Compound; Space group; System; Theory; Remark; V/N [Å³ per atom]; experimental value
ScGa2AlN4; P-42m; (100) plane strained biaxially by -1.6%; PBEsol; -; 11.7; -
Li2TlI3; P-4m2; under 3 GPa pressure; r2SCAN; -; 30.5; -
Mg2LaAs2; P-3m1; -; SOGGA; -; 23.4; -
Li2BaSbP; I4mm; -; PBEsol; -; 22.6; -
MgScCuAg3; R3m; -; PBEsol; -; 17.5; -
MnAlSn; Pnma; -; r2SCAN; -; 15.3; -
Na2RuBr6; R-3; -; rVV10; -; 27.5; -
SrAuIn2Ge; I4mm; -0.5% uniaxial strain along [110]; OFR2; -; 24.1; -
indium vanadate-V; -; -; r2SCAN; -; 11.0; InVO4 (Cmcm): volume 13.53 Å³/atom (diffraction)
Ca4TiSiO8; Cmmm; -; PBEsol; -; 11.3; -
Hf3CN2; Immm; -; HSE06; -; 11.9; -
ordered Ge0.5Sn0.5S2; I-4; -; HSE06; -; 26.9; -
ZrTaW8; P-1; -; EAM (force field); -; 16.5; -
AgCu; Pm-3m; -; WC; -; 14.2; -
In2S2Se; R-3m; -; HSE06+D3; -; 23.6; -
HfZr4MoN6; P3m1; -; PBEsol; -; 11.4; -
AgPtPd2; P4/mmm; -; EAM (force field); -; 15.0; -
Sc2Y; P6/mmm; -; PBEsol; -; 25.9; -
CaCu2GaGe; I4mm; -; PET-OMat-S (machine-learned potential); -; 17.9; -
MgSe; P42/mnm; -; LDA; -; 26.4; -
Y3Zn2Ga; P4/mmm; -; PBEsol; -; 21.9; -
barium aluminosilicate (BaAl2Si2O8); P-3; -; LDA; -; 14.2; BaAl2Si2O8 (P21/c): volume 14.31 Å³/atom (diffraction)
Nb5Ni; Cmmm; -2% biaxial strain in the (001) plane; PBEsol; -; 16.0; unstrained Nb5Ni (Fd-3m): volume 16.44 Å³/atom (diffraction)
LiZnGe; F-43m; -; SevenNet-l3i5 (machine-learned potential); -; 17.5; LiZnGe (P-6m2): volume 16.49 Å³/atom (diffraction)
PbGeO4; P-42_1m; -; BLYP; -; 12.6; -
V5Ni; Cmmm; under 1.5 GPa pressure; r2SCAN; -; 12.6; -
BaRh2AsP; I4mm; -; HSE06; -; 20.2; -
Mg3RhGa2; Immm; -; HSEsol; doubtful: it relaxed to a cell whose proportions differ from the given one's by over 8%; 17.6; -
PtSn2; Pnnm; -; OFR2; -; 22.9; PtSn2 (Fm-3m): volume 22.19 Å³/atom (diffraction)
CdAgRhH6; F-43m; -; PBEsol; -; 8.7; -
Nb3W; Pm-3n; -; r2SCAN; -; 17.8; -
Sn4S2SeTe; C2/m; -; r2SCAN; -; 27.0; -